Simulation summary

TiRuO3 (space group R3c), +2% uniaxial strain along [0001]
functional: DFT (PBEsol)
cell volume per atom: 10.0 Å³/atom

LuHf2Zr (space group Pmm2)
functional: PBEsol+U
cell volume per atom: 22.9 Å³/atom

Pb2FeTaO6 (space group P4/mmm), -1% biaxial strain in the (100) plane
functional: DFT (PBE)
cell volume per atom: 12.9 Å³/atom

CsCl-type CsI, at 3 GPa
functional: PET-OMat-S (machine-learned potential)
cell volume per atom: 42.2 Å³/atom
lab value: CsI (Pm-3m) at ambient pressure: volume 47.62 Å³/atom (diffraction)

TiCoNi3Si10 (space group R3m)
functional: DFT (PBE)
cell volume per atom: 13.9 Å³/atom

Ga5AlN6 (space group P3m1), +1.2% biaxial strain in the (0001) plane
functional: DFT (PBE)
cell volume per atom: 11.9 Å³/atom

In4NAs3 (space group R3m), +1.2% biaxial strain in the (10-10) plane
functional: DFT-LDA
cell volume per atom: 24.3 Å³/atom

AgGaTe2 (space group I-42d)
functional: DFT (PBE)
cell volume per atom: 31.6 Å³/atom
lab value: volume 29.51 Å³/atom (diffraction)

Ta2VN3 (space group Pmn21)
functional: DFT (PBE)
cell volume per atom: 10.3 Å³/atom

HgBe5Te6 (space group Cm)
functional: r2SCAN meta-GGA
cell volume per atom: 24.5 Å³/atom

Al2SbBr (space group Cm)
functional: PBE+D3(BJ)
cell volume per atom: 27.8 Å³/atom

Ge3N4 (space group I-43d)
functional: r2SCAN meta-GGA
cell volume per atom: 11.3 Å³/atom

TaNbCN (space group P63mc)
functional: PET-OMat-S (machine-learned potential)
cell volume per atom: 11.4 Å³/atom

ordered Ga1.5Al0.5O3 (space group Cm), -2% uniaxial strain along [001]
functional: DFT (PBEsol)
cell volume per atom: 10.2 Å³/atom

PbSi3CGe3 (space group R3m)
functional: MACE-MPA-0 (machine-learned potential)
remark: doubtful: it relaxed to a cell whose proportions differ from the given one's by over 8%
cell volume per atom: 20.2 Å³/atom

Ga3O4 (space group Fd-3m)
functional: GFN1-xTB (tight binding)
cell volume per atom: 11.8 Å³/atom